First-principles data

r²SCAN predicts that Sb2 Th1 (P4/nmm, No. 129) has a volume of 30 Å³ per atom. When it is measured, the volume is 28.97 Å³/atom (diffraction).
PBEsol gives B-Ta2O5 (C2/c, No. 15) (at 6 GPa) a volume of 11 Å³ per atom. In the lab, Ta2O5 (Pmmm) at ambient pressure shows a volume of 12.73 Å³/atom (diffraction).
PET-OMat-S (machine-learned potential) predicts that CsCl-type NaI has a volume of 34 Å³ per atom. Experimentally, NaI (Fm-3m) has a volume of 33.90 Å³/atom (diffraction).
PET-OMAD-S (machine-learned potential) gives O2 Ti1 (P3_221, No. 154) (+1.6% equibiaxial strain in (0001)) a volume of 20 Å³ per atom. In experiments on unstrained O2 Ti1 (P42/mnm), the volume is 10.41 Å³/atom (diffraction).
LDA predicts that galena (PbS) (Fm-3m, No. 225) has a volume of 25 Å³ per atom. In experiments on it, the volume is 25.98 Å³/atom (200 K, diffraction).
PBE+U predicts that GdCo6Ge6 (Cmcm) has a volume of 14 Å³ per atom.
PBE gives C2 N3 Nb4 Ti1 (R3m, No. 160) a volume of 11 Å³ per atom.
PBE gives TiTa4NbC6 (Cm) (-4.5% uniaxial strain along [010]) a volume of 11 Å³ per atom.
PBEsol predicts that Ce2 Hf1 O6 (Immm, No. 71) (uniaxially strained by +2% along [100]) has a volume of 12 Å³ per atom.
CHGNet 0.3.0+D3(BJ) (machine-learned potential) gives ScInAl4N6 (Cm) a volume of 12 Å³ per atom.
GFN1-xTB (tight binding) gives alpha-Si3N4 (-1.2% equibiaxial strain in (0001)) a volume of 11 Å³ per atom. In experiments on unstrained Si3N4 (P31c), the volume is 10.49 Å³/atom (diffraction).
rev-vdW-DF2 predicts that CsCl-type AlRu has a volume of 13 Å³ per atom. Experimentally, it has a volume of 13.39 Å³/atom (diffraction).
r²SCAN predicts that Ge4 Si1 Sn5 (Cm, No. 8) (uniaxially strained by +2% along [010]) has a volume of 29 Å³ per atom.
r²SCAN predicts that Cs1 K4 (C2/m, No. 12) has a volume of 84 Å³ per atom.
PET-OMat-S (machine-learned potential) gives Ba2 Cu1 Se6 Te1 (I4/m, No. 87) a volume of 29 Å³ per atom.
PBEsol predicts that Ru5Pt (Pmmn) (+0.75% biaxial strain in the (001) plane) has a volume of 14 Å³ per atom.